First-principles data

Q: What does HSE06+D3(BJ) give for CuC2NH2Br (P-1) ((010) plane strained biaxially by +1.2%)?
A: The average volume per atom is 13.4 Å^3/atom.
As measured, unstrained CuC2NH2Br (P-1) has a volume of 13.89 Å³/atom (120 K, diffraction).

Q: What does MACE-MPA-0 (machine-learned potential) give for ScAlN2 (R3m)?
A: The average volume per atom is 12.6 Å^3/atom.

Q: What does PET-OMat-S (machine-learned potential) give for In4As3Sb (R3m)?
A: The average volume per atom is 31.4 Å^3/atom.

Q: What does GGA-PBEsol give for Ga2Al3N5 (R3m) ((0001) plane strained biaxially by -2.4%)?
A: The average volume per atom is 10.4 Å^3/atom.

Q: What does PET-OMat-S (machine-learned potential) give for Pb4Cd2S3Se3 (C2/m) ([010] axis strained uniaxially by +0.75%)?
A: The average volume per atom is 26.5 Å^3/atom.

Q: What does MEAM (force field) give for Si3C2 (Cm) ((001) plane strained biaxially by +1.6%) (remark: doubtful: it relaxed to a cell whose proportions differ from the given one's by over 8%)?
A: The average volume per atom is 12.1 Å^3/atom.

Q: What does rVV10 give for graphite (C) (P63/mmc) ([1-100] axis strained uniaxially by -1%)?
A: The average volume per atom is 8.7 Å^3/atom.
In the lab, unstrained C (P63/mmc) shows a volume of 8.82 Å³/atom (diffraction).

Task: estimate the PET-MAD-S 1.6 (machine-learned potential) result for ScTaAu8 (P4/m).
Answer: average volume per atom 17.6 Å^3/atom

Task: estimate the r²SCAN+D4 result for K2CuGaF6 (C2/m).
Answer: average volume per atom 17.8 Å^3/atom

Task: estimate the GGA-PBEsol result for Hf2Ta3Pt (R-3m).
Answer: average volume per atom 18.7 Å^3/atom

Q: What does BEEF-vdW give for cubic Laves phase TaCr2 ([111] axis strained uniaxially by -1%)?
A: The average volume per atom is 13.8 Å^3/atom.
Measurements on unstrained TaCr2 (P63/mmc) find a volume of 14.11 Å³/atom (diffraction).

Q: What does HSE give for Mg2Hg4SeS5 (Cm)?
A: The average volume per atom is 25.4 Å^3/atom.

Task: estimate the PET-OMat-S (machine-learned potential) result for Zr3Ti5N4 (Imm2).
Answer: average volume per atom 13.9 Å^3/atom

Q: What does TM give for Ca3Hf2PbO9 (P-3m1)?
A: The average volume per atom is 14.1 Å^3/atom.

Task: estimate the HSE result for Ag2SiS3 (Cc) ([010] axis strained uniaxially by -1%).
Answer: average volume per atom 21.5 Å^3/atom

Task: estimate the r²SCAN result for orthorhombic RuB2.
Answer: average volume per atom 9.0 Å^3/atom
Experimentally, RuB2 (Pmmn) has a volume of 8.97 Å³/atom (diffraction).